Simulation summary

Within MEAM (force field), L12 TiPd3 (Pm-3m) is found to have a mean atomic volume of 15 Å3/atom. When TiPd3 (Pm-3m) is measured, the volume is 13.94 Å³/atom (diffraction). Within MACE-MPA-0 (machine-learned potential), CaCd2ZnSe4 (R3m) is found to have a lowest optical-branch frequency at the BZ center (negative for an imaginary mode) of 14.72 cm^-1. Within DFT-r2SCAN, SrCaPt₂Ga₄ (#38) is found to have a density of electronic states g(E) within roughly 0.2 eV on either side of the Fermi level of 0.405 states/eV per atom. L21 MnFe₂Ga was studied in DFT-r2SCAN (remark: not the ground state), where its mean atomic volume equals 12 Å3/atom. Within DFT-HSE06, WMoN (#10) is found to have a calculated E_g of 0.0 eV. Ag2ZnSnTe4 (I-4) (+0.75% biaxial strain in the (001) plane) was studied in PET-OMat-S (machine-learned potential), where its E(ε) − E(0) equals 0.491 meV/atom and its average in-plane stress (tensile positive) equals 0.306 GPa. Within DFT-PBEsol, IrPtSn4 (P4/mmm) (-1.6% biaxial strain in the (001) plane) is found to have a mean atomic volume of 21 Å3/atom. Within DFT-PBEsol, ZrRu₂Si (#225) is found to have a B_0 of 241 GPa. Zr₅Ta (#189) (on the lattice of Ti5Ta) was studied in DFT-PBEsol, where its lowest optical-branch frequency at the BZ center (negative for an imaginary mode) equals -87.69 cm^-1. Within PET-MAD-S 1.6+D3(BJ) (machine-learned potential), Mg₂Cd₃S₃Se₂ (#160) (-1.5% biaxial strain in the (0001) plane) is found to have a mean atomic volume of 25 Å3/atom. Ca₂NiAuN (#123) was studied in DFT-HSE06, where its G_VRH equals 41.60 GPa, its modulus of elasticity (Hill average) equals 106.1 GPa, its stiffness matrix element C11 equals 133.0 GPa, its stiffness matrix element C12 equals 31.12 GPa, its stiffness matrix element C13 equals 47.66 GPa and its stiffness matrix element C33 equals 211.9 GPa. K3HCl2 (P-3m1) (on the lattice of Rb3HCl2) was studied in GAM (remark: without LO-TO splitting), where its top zone-centre optical mode equals 508 cm^-1. Within DFT (LDA), CsRbO₂ (#44) is found to have a ΔE_f of -1.5 eV atom⁻¹. Within DFT-PBEsol, Cd₂InPN₄ (#31) (remark: doubtful: the gap is so narrow that the bands may be inverted) is found to have an average electron effective mass of 0.18 m_0. Sr₂FeO₂F₂ (#139) (-3.6% uniaxial strain along [110]) was studied in TM, where its net magnetic moment μ equals 0.5 Bohr magnetons per atom. Cd2AsCl (I-42d) was studied in DFT-PBEsol, where its stiffness matrix element C33 equals 54.99 GPa, its stiffness matrix element C44 equals 13.60 GPa and its Poisson's ratio from the Hill-averaged bulk and shear moduli equals 0.390. Ga₃AlBP₅ (#44) was studied in DFT-r2SCAN, where its lowest optical-branch frequency at the BZ center (negative for an imaginary mode) equals 84.56 cm^-1, its average lattice thermal conductivity at room temperature equals 28.33 W/mK and its average lattice thermal conductivity of the isotopically pure crystal at room temperature equals 29.52 W/mK. Within MACE-MPA-0 (machine-learned potential), BaNi3O4 (Cmmm) (on the lattice of BaCu3O4) (remark: without LO-TO splitting) is found to have a top zone-centre optical mode of 372 cm^-1. cadmium sulphate (CdSO₄) (#63) (on the lattice of MgSO4) was studied in MN15-L, where its calculated E_g equals 4.9 eV. Within GW (G0W0@r2SCAN), CaNa₂SiSTe₃ (#8) (on the lattice of CaAg2SiSTe3) is found to have a calculated smallest direct gap of 3.345 eV. Within DFT-r2SCAN, Y3Ag2Al (P4/mmm) is found to have a mean atomic volume of 24 Å3/atom. Within DFT (LDA), LuScAs2O8 (I-4m2) (+4.5% shear strain between [001] and [100]) is found to have a calculated E_g of 3.7 eV. Within DFT-HSE06, rhombohedral BaTiO3 (R3m) (-0.8% biaxial strain in the (11-20) plane) is found to have a calculated E_g of 3.9 eV. In experiments on unstrained BaTiO3 (tetragonal, P4mm), the band gap is 3.2 eV (approximate). Within DFT-PBEsol, InAl₂P₂As (#119) is found to have a directionally averaged hole effective mass (harmonic mean) of 0.243 m_0, a G_VRH of 38.83 GPa, a modulus of elasticity (Hill average) of 99.38 GPa, a stiffness matrix element C11 of 135.5 GPa and a stiffness matrix element C12 of 33.13 GPa.